Crystal	Symmetry	System	Method	Remark	Result	experiment
CoBaO$_{2}$	P3$_{1}$21	-	r2SCAN+U	-	volume 17 Å³ per atom	volume = 16.62 Å³/atom (diffraction)
rhombohedral B$_{13}$C$_{2}$	-	-	DFT (r2SCAN)	-	bulk modulus 229 GPa	bulk modulus = 222 GPa (trigonal boron carbide, ordered, single crystal, 293 K, single-crystal XRD in diamond anvil cell)
Mn$_{2}$SiO$_{4}$	Pnma	-	r2SCAN+U	-	theoretical band gap 2.8 eV	-
beta-Si3N4	P63/m	-	r2SCAN+rVV10	-	density 3.21 g/cm³; energy above competing phases -519 meV/atom; cohesive energy 6.15 eV/atom	density = 3.2 g/cm³ (ceramic, hot-pressed, >95% Si3N4); Si3N4 (α, P31c): cohesive energy = 3993.2 kJ/mol
Nd2Zr3O8Br2	Pbcn	-	hybrid DFT (HSE06)	4f levels left out	theoretical least direct gap 5.06 eV	-
BiMo2O7(O3)	P21/m	(100) surface	r2SCAN+rVV10	-	surface energy 0.3 J/m²	-
V$_{4}$Ag$_{3}$O$_{12}$	P1	-	r2SCAN+U	-	largest atomic moment 0.36 μB; magnetisation 0.00 T; lead of parallel spins over the best other order -1 meV per magnetic atom	-
Sr$_{3}$OTe$_{2}$	C2/c	-	DFT (r2SCAN)	-	bulk modulus 37 GPa	-